Computed values

- GaScYN3 (#44), at 5 GPa: SevenNet-l3i5 (machine-learned potential) volume 11.9 Å³/atom
- hexagonal-diamond germanium: r2SCAN+rVV10 volume 22.6 Å³/atom; vs expt.: Ge (Fd-3m): volume 22.64 Å³/atom (298 K, diffraction)
- Mo2TiHfCN3 (#156): DFT (PBE) volume 10.7 Å³/atom
- C3Si2 (#160), +1% biaxial strain in the (0001) plane: PET-OMAD-S (machine-learned potential) volume 9.8 Å³/atom
- Ni2CoFe (#216): EAM (force field) volume 11.3 Å³/atom
- CsFeSe2 (Immm), spins ferromagnetic: DFT (PBE) volume 33.0 Å³/atom
- CuCo2CrO4 (C2/m), -1% biaxial strain in the (001) plane: DFT (PBEsol) volume 9.8 Å³/atom
- HfGe2SiO8 (#6): r2SCAN meta-GGA volume 9.7 Å³/atom
- SnHgSTe (#123), at 4 GPa: r2SCAN meta-GGA volume 25.1 Å³/atom
- BAl3Sb4 (Pmm2), at 4.5 GPa: optB88-vdW volume 23.6 Å³/atom
- Sn2Pb3O7 (#139), at 10 GPa: DFT (PBEsol) volume 13.6 Å³/atom
- Cd2HgTe3 (#156): Stillinger-Weber (force field) volume 33.9 Å³/atom